Computed values

Crystal  Symmetry  Case  Method  Calculated Eg [eV]  experimental value
orthorhombic Au5InK3  Imma  -  DFT-r2SCAN  0.00  -
CsPI3  P21/c  -  G0W0 with spin-orbit coupling  3.14  -
monoclinic C2Gd4I5  C2/m  -  DFT-HSE06  0.00  -
Th3AsN3  R-3  -  DFT-HSE06  1.02  -
orthorhombic sodium pentafluorotellurate(IV)  Pnma  -  DFT-HSE06  6.92  -
triclinic BiO22RuSr4V6  P1  -  DFT-HSE06  1.99  -
monoclinic Cu8In7S8ScSe8  C2  -  r2SCANh  1.15  -
trigonal Br2SeSr2  P-3m1  -  DD-RSH-CAM with spin-orbit coupling  5.41  -
orthorhombic La2O4Zn  Pnma  -  DFT-r2SCAN  3.29  -
rhombohedral Cl18KNb6SrTl  R3  -  DFT-HSE06  1.61  -
orthorhombic CuS3ScSn  Cmc21  -  r2SCAN+rVV10  1.25  -
triclinic FKO4SSn  P-1  -  PBE0  5.82  -
orthorhombic boron nitride  Fmm2  -  DD-r2SCANH  5.87  BN (phase not stated): band gap 6.4 eV (300 K, indirect)
Nb8W2Mo  C2/m  -  DFT-r2SCAN  0.00  -
chalcopyrite copper gallium sulfide  -  -  DFT-r2SCAN  1.23  band gap 2.47 eV (295 K, E0(A) transition)
tetragonal MgO4SnZn  P4122  -  DFT-HSE06  4.03  -
tetragonal Cu4Ga3Hg8IrS16  I-4  -  DFT-HSE06  0.26  -
tetragonal CaGeN  P4/nmm  -  DFT-HSE06  0.00  -
beta-germanium nitride  -  start: r²SCAN  GW (G0W0@r2SCAN)  4.13  -
monoclinic In31S32Te16V  Cm  -  DFT-HSE06  2.32  -
Mg2BiN  Cmcm  -  DFT-r2SCAN  0.00  -
orthorhombic yttrium borate  Pnma  -  an optimally tuned hybrid with spin-orbit coupling  8.18  -
monoclinic Al31BGe16S16  P2  -  r2SCANh  1.90  -
monoclinic Lu2O6W  P2/c  -  DFT-r2SCAN  3.54  -
triclinic thallium carbodiimide  P-1  -  DD-RSH-CAM with spin-orbit coupling  2.20  -
monoclinic GeNa2Se3  P21/c  -  DD-r2SCANH with spin-orbit coupling  3.28  band gap 2.6 eV (absorption edge in optical transmission)
Zn2Al2S5  P21  -  DD-RSH-CAM with spin-orbit coupling  5.01  -
orthorhombic HgMg2S3  Fdd2  -  DD-RSH-CAM with spin-orbit coupling  3.49  -
huntite-type YGa3(BO3)4  R32  -  DD-RSH-CAM with spin-orbit coupling  8.66  -
triclinic Al7BiIn24N32  P1  -  DD-r2SCANH with spin-orbit coupling  1.25  -
GaAsO4  C2221  -  DFT-HSE06  5.50  -
tetragonal ordered AuGa0.5Al0.5Se2  I-4  -  DFT-HSE06  0.73  -